Simulation summary

crystal; space group; observed; theory; remark; result
KMoF₄; Fdd2; -; HSE06; -; computed smallest direct band-gap energy Eg,dir 4.19 eV
CsRbPa₂Se₆; Fm3̄m; -; r2SCANh; -; "computed smallest direct band-gap energy Eg,dir 1.57 eV; crystal density 5.78 g/cm³"
BaLa₂ZnO₅; I4/mcm; -; HSE06; -; computed smallest direct band-gap energy Eg,dir 4.93 eV
MgHfF₆; Fm3̄m; -; HSE06; -; computed smallest direct band-gap energy Eg,dir 9.76 eV
wurtzite-derived beta-copper gallium oxide; -; band gap 1.47 eV (powder, diffuse reflectance absorption edge); r2SCAN; -; computed smallest direct band-gap energy Eg,dir 0.66 eV
Na₂LiDyCl₆; R3; -; r2SCAN; 4f levels left out; computed smallest direct band-gap energy Eg,dir 5.94 eV
Cs₂PbHgTe₄; I4̄2m; -; HSE06; -; computed smallest direct band-gap energy Eg,dir 1.14 eV
Al(OH)F₂; C2/c; -; HSE06; -; computed smallest direct band-gap energy Eg,dir 7.77 eV